DFT results

With GFN1-xTB (tight binding), we obtain for ScGaIn4N6 (#8) a VRH shear modulus G of 28.08 GPa, a VRH Young's modulus of 75.30 GPa, a VRH Poisson's ratio of 0.341, a vL (polycrystal) of 4.196 km/s, a transverse elastic wave velocity in the polycrystal of 2.061 km/s and a θD from elastic constants of 287.4 K.
Calculations on TaCu3Te4 (#215) with PET-OMAD-S (machine-learned potential) yield a VRH shear modulus G of 18.74 GPa, a VRH Young's modulus of 47.15 GPa, an elastic modulus C11 of 57.12 GPa, an elastic modulus C12 of 20.13 GPa, an elastic modulus C44 of 18.91 GPa and a VRH Poisson's ratio of 0.258.
Calculations on CrWTa2P4 (#156) with SevenNet-l3i5 (machine-learned potential) yield a VRH shear modulus G of 96.68 GPa, a VRH Young's modulus of 247.6 GPa, an elastic modulus C11 of 257.4 GPa, an elastic modulus C12 of 118.2 GPa, an elastic modulus C13 of 154.2 GPa and an elastic modulus C33 of 364.2 GPa.
Calculations on CuTi (#166) with PET-OMAD-S (machine-learned potential) yield a VRH shear modulus G of 29.76 GPa, a VRH Young's modulus of 82.18 GPa, an elastic modulus C11 of 163.6 GPa, an elastic modulus C12 of 77.00 GPa, an elastic modulus C13 of 85.85 GPa and an elastic modulus C33 of 221.8 GPa. Measurements on CuTi (amorphous) find a Young's modulus of 98.6 GPa.
With MEAM (force field), we obtain for CoCu (Pm-3m) a VRH shear modulus G of 42.04 GPa, a VRH Young's modulus of 115.7 GPa, an E − E(P2/m) of 152.4 meV/atom and a VRH Poisson's ratio of 0.376.
With GGA-PBE, we obtain for wurtzite InSb (P63mc) (started as wurtzite) a VRH shear modulus G of 18.69 GPa, a VRH Young's modulus of 47.93 GPa, an elastic modulus C11 of 63.86 GPa, an elastic modulus C12 of 26.61 GPa, an elastic modulus C13 of 18.51 GPa and an elastic modulus C33 of 75.01 GPa. Experiment gives InSb (F-43m) a shear modulus of 22.1 GPa (isotropic average of measured elastic constants). Experiment gives InSb (zincblende, F-43m) a Young's modulus of 61.9 GPa (isotropic polycrystal average).
Calculations on RuP2 (#58) (at the lattice parameters of RuAs2) with PET-MAD-S 1.6 (machine-learned potential) yield a VRH shear modulus G of 115.1 GPa, a VRH Young's modulus of 274.6 GPa, a VRH Poisson's ratio of 0.193, a vL (polycrystal) of 7.531 km/s, a transverse elastic wave velocity in the polycrystal of 4.647 km/s and a θD from elastic constants of 594.4 K.
With GGA-PBEsol, we obtain for SnSi3 (P-4m2) a VRH shear modulus G of 46.52 GPa, a VRH Young's modulus of 115.8 GPa, an elastic modulus C11 of 144.8 GPa, an elastic modulus C12 of 29.53 GPa, an elastic modulus C13 of 52.48 GPa and an elastic modulus C33 of 122.6 GPa.
With PET-OMat-S (machine-learned potential), we obtain for VMnCa2O6 (#123) a VRH shear modulus G of 83.69 GPa and a VRH Young's modulus of 212.9 GPa.
Calculations on ordered Sn0.5Ge0.5 (#186) with PET-MAD-S 1.6 (machine-learned potential) yield a VRH shear modulus G of 27.33 GPa, a VRH Young's modulus of 69.54 GPa, an elastic modulus C11 of 90.04 GPa, an elastic modulus C12 of 37.72 GPa, an elastic modulus C13 of 23.82 GPa and an elastic modulus C33 of 106.9 GPa.
Calculations on SrH2 (Pnma) (on the lattice of BaH2) with MACE-MPA-0 (machine-learned potential) yield a VRH shear modulus G of 8.46 GPa, a VRH Young's modulus of 22.30 GPa, a VRH Poisson's ratio of 0.318, a vL (polycrystal) of 3.420 km/s, a transverse elastic wave velocity in the polycrystal of 1.768 km/s and a θD from elastic constants of 223.5 K.
Calculations on Mo3NbC2N2 (#25) with PET-MAD-S 1.6 (machine-learned potential) yield a VRH shear modulus G of 167.7 GPa and a VRH Young's modulus of 416.8 GPa.
Calculations on FeNi2Co (#119) with EAM (force field) yield a VRH shear modulus G of 63.11 GPa, a VRH Young's modulus of 167.4 GPa, an elastic modulus C11 of 199.2 GPa, an elastic modulus C12 of 137.6 GPa, an elastic modulus C13 of 144.6 GPa and an elastic modulus C33 of 190.6 GPa.
With PET-OMat-S (machine-learned potential), we obtain for ordered In0.5Al0.5As (#115) (at the lattice parameters of InAlP2) a VRH shear modulus G of 26.15 GPa, a VRH Young's modulus of 71.91 GPa, an elastic modulus C11 of 140.8 GPa, an elastic modulus C12 of 63.42 GPa, an elastic modulus C13 of 85.04 GPa and an elastic modulus C33 of 113.8 GPa.
Calculations on Ba8NBi4F (#12) with PET-MAD-S 1.6 (machine-learned potential) yield a VRH shear modulus G of 17.42 GPa and a VRH Young's modulus of 43.71 GPa.
With SevenNet-l3i5 (machine-learned potential), we obtain for Mo2WCr3N6 (#8) a VRH shear modulus G of 125.5 GPa and a VRH Young's modulus of 325.5 GPa.